First-principles data

| Compound | Space group | Case | Theory | Remark | Highest optical phonon frequency at Γ [cm^-1] | expt. |
|---|---|---|---|---|---|---|
| NbW | Pm-3m, No. 221 | - | r2SCAN meta-GGA | without LO-TO splitting | 235 | - |
| ZnPdO2 | Pmna | - | GGA-PBE | without LO-TO splitting | 596 | - |
| ThPt3 | Pm-3m | - | DFT-LDA | without LO-TO splitting | 151 | - |
| As4Mg4RbY | P2/m, No. 10 | - | MACE-MPA-0 (machine-learned potential) | without LO-TO splitting | 280 | - |
| BaC2 | I4/mmm | on the lattice of SrC2 | GGA-PBE | without LO-TO splitting | 1913 | - |
| TiBiFe2O6 | R3 | - | PET-OMat-S (machine-learned potential) | without LO-TO splitting | 611 | - |
| MoP | P-6m2 | at 10 GPa | PET-MAD-S 1.6 (machine-learned potential) | without LO-TO splitting | 392 | MoP (P-6m2) at ambient pressure: highest zone-centre phonon 409 cm⁻¹ (single crystal, Raman at room temperature) |
| B2 AlRu | Pm-3m, No. 221 | - | GGA-PBE | without LO-TO splitting | 308 | - |
| cubic perovskite BaO3Ru | Pm-3m, No. 221 | at 4 GPa | r2SCAN meta-GGA | doubtful; without LO-TO splitting | 505 | BaO3Ru (9-layer polytype, R-3m) at ambient pressure: highest zone-centre phonon 625 cm⁻¹ (single crystal, 300 K, Raman scattering) |
| cadmoselite (CdSe) | - | - | r2SCAN meta-GGA | without LO-TO splitting | 184 | - |
| ZrPCl | P-4m2 | - | MACE-MPA-0 (machine-learned potential) | without LO-TO splitting | 349 | - |
| hcp Au | P63/mmc | - | PET-MAD-S 1.6 (machine-learned potential) | without LO-TO splitting | 129 | - |
| CrMoO9Te | Amm2, No. 38 | - | MACE-MPA-0 (machine-learned potential) | without LO-TO splitting | 822 | - |
| purple plague (Al2Au) | - | - | GGA-PBEsol | without LO-TO splitting | 265 | - |
| B1 SbSc | - | - | PET-MAD-S 1.6 (machine-learned potential) | without LO-TO splitting | 202 | - |
| La2O2Te | I4/mmm, No. 139 | +2% biaxial strain in the (001) plane | GGA-PBE | without LO-TO splitting | 381 | - |